First-principles data

r²SCAN gives K3F2Br(1 0 0) surface (#71) (12.8-Å-thick slab) a calculated direct gap Eg,dir of 4.504 eV.

HSE06 predicts that the (11-20) face of Cd2Zn3Se5 (cadmium zinc selenide) (#160) (8.2-Å-thick slab) has a calculated direct gap Eg,dir of 2.551 eV.

HSE06 gives Ag2CdSiS4 (I-42m) a calculated direct gap Eg,dir of 2.256 eV. When Ag2CdSiS4 (Pmn21) is measured, the band gap is 2.56 eV (powder, diffuse reflectance).

HISS+SOC gives the (1 0 0) face of MgPb4Se5 (magnesium lead selenide) (#12) (12.2-Å-thick slab) a calculated direct gap Eg,dir of 1.248 eV.

HSE06 predicts that the (1 1 0) face of CsBr2 (cesium bromide) (#139) (10.3-Å-thick slab) has a calculated direct gap Eg,dir of 3.212 eV.

HISS predicts that Mg2Cd2STe3(0 1 0) surface (#8) (8.9-Å-thick slab) has a calculated direct gap Eg,dir of 3.115 eV.

HSE06 gives the (0 0 1) face of PbAl2TiO6 (lead aluminum titanium oxide) (#15) (11.1-Å-thick slab) a calculated direct gap Eg,dir of 3.983 eV.

r²SCAN gives titanium dioxide(0 0 1) surface (#62) (13.6-Å-thick slab) a calculated direct gap Eg,dir of 3.124 eV. In the lab, bulk TiO2 (anatase, I41/amd) shows a smallest direct gap of 3.98 eV (experiment quoted from earlier work).